crystal	space group	theory	remark	result	expt.
triclinic Cl5OsTl	P-1, No. 2	r2SCAN+rVV10	-	hull distance 46 meV per atom; cohesion energy 3.34 eV per atom; crystal density 5.51 g cm⁻³; formation energy with SOC -0.821 eV per atom	-
La5YSe6	C2/m	r2SCAN+rVV10	metallic, and in good metals electrons carry most of the heat	B/G 2.25; P-wave velocity VP 4.40 km s⁻¹; transverse elastic wave velocity vt 2.32 km s⁻¹; average speed of sound 2.60 km s⁻¹; characteristic Debye temperature Θ 257 K; minimum lattice thermal conductivity 0.55 W/m-K	-
orthorhombic CrCs2PdS4	Fddd, No. 70	r2SCAN with spin–orbit coupling	-	magnitude of the valence-band spin splitting 0.00 meV; valence-band spin-splitting constant 0.00 eV Å; conduction-band spin splitting Δc 0.00 meV; conduction-band spin-splitting coefficient α 0.00 eV Å	-
monoclinic I4OTe9Ti4	C2/c, No. 15	r2SCAN+rVV10	-	hole effective mass along the b axis 1.7 mₑ; hole effective mass at 5° from [101] 7.4 mₑ; hole effective mass at 5° from [10−1] 12 mₑ	-
cubic Fe4MnRu	F-43m, No. 216	r2SCAN with spin–orbit coupling	-	orbital contribution to the Mn magnetic moment with spins oriented along the a axis 0.011 Bohr magnetons; orbital contribution to the Fe magnetic moment with spins oriented along the a axis 0.042 Bohr magnetons; orbital contribution to the Ru magnetic moment with spins oriented along the a axis 0.013 Bohr magnetons	-
Zr2Se3	P21/m	r²SCAN	-	C46 11.5 GPa	-
monoclinic Ir2Sc2Zn	C2/c, No. 15	r²SCAN	-	Zn quadrupolar coupling magnitude 28.0 MHz; highest pure quadrupole resonance frequency of zinc 8.34 MHz	-
MnRuP	P21/c	r²SCAN	-	theoretical bandgap energy 0.0 eV	-
monoclinic BiCr2GaS6	P21/m, No. 11	r²SCAN	-	principal EFG component Vzz at the Bi site -28.6 ×10²¹ V/m²; EFG asymmetry parameter η at the Bi site 0.92; Bi quadrupolar coupling magnitude 292 MHz; highest pure quadrupole resonance frequency of bismuth 45.2 MHz; principal EFG component Vzz at the Ga site -4.40 ×10²¹ V/m²; EFG asymmetry parameter η at the Ga site 0.85	-
tetragonal Cr2GaO6	P42/mnm, No. 136	r2SCAN+U	-	magnetic moment 0.3 μB/atom	-
orthorhombic Ir5V3	Cmmm, No. 65	r²SCAN	-	vanadium 3d density of states at the Fermi energy per eV per vanadium atom 0.78; iridium 5d density of states at the Fermi energy per eV per iridium atom 0.36	-
MnPS3	R-3	HSE	-	theoretical smallest direct band-gap energy Eg,dir 3.07 eV	MnPS3 (C2/m): band gap 3.0 eV
orthorhombic Pd5Pt2Ta	Pbam, No. 55	r²SCAN	-	Ta–Pd nearest-neighbor distance 2.72 angstrom; Ta–Pt nearest-neighbor distance 2.72 angstrom; Pd–Pt nearest-neighbor distance 2.73 angstrom	-
monoclinic CoHf2In	C2/m, No. 12	r²SCAN	-	magnetic moment 0.0 μB/atom	-
monoclinic O7P2Tc	P21, No. 4	r²SCAN	-	Bader volume averaged over Tc sites 10.5 Å3; Bader volume averaged over P sites 2.8 Å3; Bader volume averaged over O sites 15.7 Å3	-
orthorhombic BaF5Mo	P212121, No. 19	r2SCAN+U	-	electron effective mass along [010] 3.2 mₑ; effective electron mass in the c direction 5.2 mₑ; a-axis electron effective mass 7.3 mₑ	-
orthorhombic BaPt2Sn	Pmmn, No. 59	r²SCAN	-	theoretical bandgap energy 0.0 eV	-
monoclinic Br12GeMg5	C2/m, No. 12	r2SCAN+rVV10 shifted to the HSE06 gap	-	threshold energy for direct absorption of 1 per micrometer 4.28 eV; theoretical absorption edge offset above Eg 0.07 eV; threshold energy for direct absorption of 10 per micrometer 4.72 eV; α at 589 nm (direct transitions only) 0.00 per μm; photovoltaic efficiency limit of a 0.5 μm film from direct optical transitions 0.0 %	-
monoclinic Br6LiTl5	C2/m, No. 12	r2SCAN+rVV10	-	hull distance 47 meV per atom; cohesion energy 2.89 eV per atom; crystal density 6.39 g cm⁻³; formation energy with SOC -0.968 eV per atom	-
Rh2VO6	P321	r²SCAN	-	formation energy -1.5 eV per atom	-
orthorhombic AuBaPuTe3	Cmcm, No. 63	r2SCAN+rVV10	-	magnitude of the Pu spin magnetic moment with spin-orbit coupling 4.80 Bohr magnetons; net spin magnetic moment including spin–orbit interaction 4.87 μB per formula unit	-
orthorhombic CGe2Ta4	Pbam, No. 55	r²SCAN	-	color coordinate L* 76; CIE a* 1; b* 2; CIELAB chroma 2	-
monoclinic GeI6V2	C2/m, No. 12	r2SCAN+U+rVV10	-	conduction-band effective mass 0.78 mₑ	-
orthorhombic HfMgS4Sc	Imma, No. 74	r²SCAN	-	density of electronic states at εF 0.37 per eV per atom	-
Y2Ru3Zn	R-3m	r²SCAN	-	resistivity–mean free path product along the worst axis 16.8 ×10⁻¹⁶ Ω m²; degree of spin polarization of the current -21 %	-
Sr3ScV2O9	P-3m1	r2SCAN+U	-	average volume per atom 12 Å3/atom	-
BaMg4Ag2	P42/mnm	r²SCAN	-	Ba 5p PDOS per atom integrated over occupied states 6.0; centre of gravity of the occupied Ba 5p states with respect to the Fermi energy -14.02 eV; Ag 4d PDOS per atom integrated over occupied states 9.9; centre of gravity of the occupied Ag 4d states with respect to the Fermi energy -5.22 eV	-
CsRbPtS2	Imm2	r2SCAN with spin–orbit coupling	-	magnitude of the valence-band spin splitting 0.00 meV; conduction-band spin splitting Δc 6 meV	-
KCo4(PO4)3	Pnnm	r2SCAN+U	-	P–O nearest-neighbor distance 1.51 angstrom; Co–O nearest-neighbor distance 1.97 angstrom; K–O nearest-neighbor distance 2.75 angstrom	-
triclinic MoN2OSr	P1, No. 1	r²SCAN	-	modulus of elasticity in shear 67.3 GPa; Young modulus 171 GPa; Poisson's ratio (μ) 0.27; crystal density 5.78 g cm⁻³; bulk modulus under hydrostatic loading 118 GPa; universal anisotropy index A^U 1.2	-
NpSi3	Pm-3m	r²SCAN	-	interband contribution to ε2 at 0.5 eV 43; interband contribution to ε2 at 0.75 eV 50; interband contribution to ε2 at 1 eV 46; interband contribution to ε2 at 1.25 eV 58; interband contribution to ε2 at 1.5 eV 67; interband contribution to ε2 at 2 eV 45	-
tetragonal Al2Hf	I41/amd, No. 141	r²SCAN	-	absorption cross section per unit volume of a small sphere in water from 400 to 700 nm 12 μm²/μm³; absorption cross section per unit volume of a small sphere in water from 700 to 1350 nm 4.6 μm²/μm³	-